First-principles data

According to SOGGA, a neutral missing platinum atom (site 2 of 3) in FeCo4Pt5 (Pmmm) (cell size N_atoms = 40) has a density of states N(E) averaged over approximately EF ± 0.4 eV of 1.162 states/eV per atom, a spin polarization near EF of -58.62 %, a net μ_spin per cell of 49.52 μB and a maximum local spin moment of 3.002 μB.
According to r2SCAN+rVV10, an ultrathin sheet of GeSe (R-3m) (number of layers: 4) has an ionization potential of 4.5 eV. As measured, GeSe (orthorhombic layered, Pnma) has an ionisation energy of 5.48 eV (XPS).
According to BEEF-vdW, the VW8(110) surface (I4/mmm) (19.9 Å thick film) (remark: doubtful) has a density of states N(E) averaged over approximately EF ± 0.2 eV of 0.583 states/eV per atom.
According to hybrid DFT (HSE06), a (111) film of MoO2 (about 8 Å thick, with Se for the outermost O) has a maximum local spin moment of 1.412 μB.
At the DFT (r2SCAN) level, the CaRhP(100) surface (I4_1md) (8.2 Å thick film) shows a surface energy γ of 1.2 J/m².
According to DFT (r2SCAN), the MgRh2Zn3(010) surface (P2_1/m) (6.0 Å thick film) has a surface energy γ of 1.6 J/m².
At the DFT (LDA) level, Cs2ZnCl2F3 (Cmmm) (remark: doubtful: the cell and its end members may not have kept one structure) shows a ΔE_mix vs. P4/mmm Cs2ZnF5 and P4/mmm Cs2ZnCl5 of -66.88 meV per atom.
At the r2SCAN+rVV10 level, Ag substituting for Ir in Ir2Ni8Zn (C2/m) (1 in 6) (remark: doubtful: it includes the strain energy of another functional's geometry) shows an energy of substitution of 0.3 eV.
According to hybrid DFT (HSE06), MgCdZn2O4 (I-42m) has a unit-cell edge length a of 4.727 Å and a c-axis lattice parameter of 9.271 Å.
At the hybrid DFT (HSE06) level, a nickel-on-selenium substitution (3-fold site) in Bi2Se3O10 (C2/c) (substituted fraction x = 1/6) shows a calculated maximum bandgap in the neighbourhood of the Fermi energy of 1.704 eV, a calculated gap between the highest occupied and lowest unoccupied levels of 1.608 eV, a net μ_spin per cell of 4 μB and a maximum local spin moment of 1.934 μB.
According to hybrid DFT (HSE06), the YPt5Al2(100) surface (I4/mmm) (8.1 Å thick film) has a vacuum work function of 4.4 eV.
At the DFT (LDA) level, the (010) surface of In5Cl3I2 (C2/m) (9.5 Å film) shows an ionization potential of 5.2 eV.
At the PET-MAD-S 1.6 (machine-learned potential) level, a germanium-on-palladium substitution in MnP-type PdSi (Pnma) (substituted fraction x = 1/16) shows an energy of substitution of 3.0 eV.
According to SevenNet-l3i5 (machine-learned potential), Mg2Pd4Sn3 (C2/m) has a volume of 19 A^3/atom.
At the DFT-PBEsol level, Ge substituting for Cu in CuInTe2 (I-42d) (1 in 8) shows a calculated gap between the highest occupied and lowest unoccupied levels of 0.000 eV.
At the DFT-PBEsol level, the RbO8(100) surface (C2/m) (10.5 Å thick film) shows a vacuum work function of 4.8 eV.
At the DFT-PBEsol level, a neutral missing calcium atom (3-fold site) in SrCa2Cu2 (Cc) (cell size N_atoms = 30) shows a density of states N(E) averaged over approximately EF ± 0.4 eV of 0.649 states/eV per atom.
At the DFT (r2SCAN) level, the Sr2NiCu(10-10) surface (P6_3/mmc) (10.8 Å thick film) shows a density of states N(E) averaged over approximately EF ± 0.2 eV of 0.582 states/eV per atom.
According to DFT (r2SCAN), the (100) surface of YTaN2O (Pnma) (8.5 Å film) has a surface energy γ of 1.8 J/m².
According to Stillinger-Weber (force field), HgZn4S3Te2 (R3m) has a volume of 24 A^3/atom.
According to MACE-MPA-0 (machine-learned potential), HfTi3Bi2P2 (P3m1) has a G_VRH of 58.56 GPa, a modulus of elasticity (Hill average) of 149.5 GPa, an elastic tensor component C11 of 158.9 GPa, an elastic tensor component C12 of 68.87 GPa, an elastic tensor component C13 of 94.71 GPa and an elastic tensor component C33 of 177.9 GPa.
At the DFT-PBEsol level, the MgIn2Ga2(100) surface (P4/mbm) (10.8 Å thick film) shows a density of states N(E) averaged over approximately EF ± 0.2 eV of 0.408 states/eV per atom.
According to DFT (r2SCAN), the Pb2CGe(11-20) surface (R3m) (8.1 Å thick film) (remark: doubtful: the cells may differ in a second way, such as a distortion that only some of them made, so their differences needn't come from the stated change) has an ionization potential of 3.9 eV.
According to rev-vdW-DF2, W3MoS8 (Pm) has a volume of 18 A^3/atom.